TiC$_2$O$_6$(0001) surface [#147]; r²SCAN+rVV10; ionization energy (IE) calculated with a semilocal XC functional: 8.04 eV; χ (semilocal DFT): 5.38 eV
double perovskite BiLaSr$_2$O$_6$; r2SCAN; density: 6.47 g cm⁻³; energy relative to competing phases: -16 meV/atom; E$_{coh}$ per atom: 5.28 eV per atom
Sc$_4$AsTe$_3$(10$\bar{1}$0) surface [#194]; r2SCAN; r2SCAN-calculated energy of nondissociative adsorption of H$_2$: -0.21 eV
K$_2$Sb$_4$S$_7$ [#15]; r²SCAN+rVV10; B$_0$: 23 GPa
NiAs-type PdTe(21$\bar{3}$0) surface; PBEsol; surface energy γ: 0.63 J/m2
In$_4$Sb$_3$Se(213) surface [#121]; r²SCAN+rVV10; surface energy γ: 0.42 J/m2
BiPdLa [#216]; r²SCANh; heat of formation: -1.20 eV per atom
β-NaFeO2-type CdGeN$_2$; r2SCAN; average volume per atom: 13.2 A^3/atom
TiSrN$_2$ [#129]; r2SCAN; heat of formation: -1.62 eV per atom
Ga$_5$FeSc [#123]; r2SCAN; heat of formation: -0.36 eV per atom
La2SiAs [Cmcm]; r2SCAN; B$_0$: 66 GPa
ZnNiU(11$\bar{2}$1) surface [#189]; RPBE; E$_{ads}$(H) from RPBE: -0.04 eV
ZrCuSiAs-type MnLaAsO [#129], zinc at an interstitial site; r2SCAN; single-atom zinc binding energy in the host: -3.00 eV; insertion voltage for a single Zn atom: -1.50 V; change in cell volume induced by one extra zinc atom: 21.7 Å³; M$_{tot}$(host cell + one Zn atom) − M$_{tot}$(host cell): 0.00 μ_B
Ga$_3$Co$_2$Sc [#63]; r2SCAN; average volume per atom: 14.6 A^3/atom
TiSi$_2$O$_6$(20$\bar{1}$) surface [#15]; r²SCAN+rVV10; surface energy γ: 1.51 J/m2
KSrNb2O6 [P4/mmm]; r2SCAN; ⟨γ⟩_Wulff: 1.13 J/m2; flatness of the equilibrium crystal habit: 1.108; elongation ratio of the Wulff shape: 1; sphericity of the Wulff shape: 0.89; formation energy ΔE$_f$ for a 5 nm crystallite: -2.861 eV per atom
BiCaLi(101) surface [#62]; r2SCAN; surface energy γ: 0.70 J/m2
NbV2 [Fd-3m], (100) surface; r2SCAN; surface energy γ: 2.77 J/m2
Sn$_6$Co$_4$Gd(101) surface [#121]; RPBE; adsorption energy of intact H$_2$O (RPBE): -0.73 eV
Ba3Ga2O6 [I4/mmm], neutral O vacancy, O-rich; r2SCAN; formation energy: 2.40 eV
SnSr [#63]; r²SCAN+rVV10; average volume per atom: 34.3 A^3/atom [measured: volume = 34.25 Å³/atom (diffraction)]
RuMnBa$_2$O$_6$(01$\bar{1}$2) surface [#166]; r2SCAN; surface energy γ: 0.79 J/m2
Al$_{24}$In$_7$YP$_{32}$ [#215]; r²SCANh; net magnetization: 0.00 μ_B/atom
ordered In$_{0.875}$Al$_{0.125}$Sb [#216], silver at an interstitial site; the study of a defect (r²SCAN+rVV10, against HSE06's band edges); E$_f$(defect) at E$_F$ = (E$_V$ + E$_C$)/2 for the most favorable chemical potentials: 0.94 eV; formation energy of the interstitial with the Fermi level at midgap, referenced to the pure element: 0.94 eV